| formula | space group | expt. | theory | average volume per atom [Å³/atom] |
|---|---|---|---|---|
| BaLa₂In₂S₇ | Pbam | - | DFT-r2SCAN | 24.9 |
| orthorhombic ZnGeN2 | Pna21 | volume = 11.40 Å³/atom (diffraction) | rev-vdW-DF2 | 11.5 |
| TiRh | P4/mmm | volume = 14.60 Å³/atom (diffraction) | PBE+D3 | 14.4 |
| triclinic CuWO4 | P-1 | volume = 11.02 Å³/atom (diffraction) | r2SCAN+D3 | 11.0 |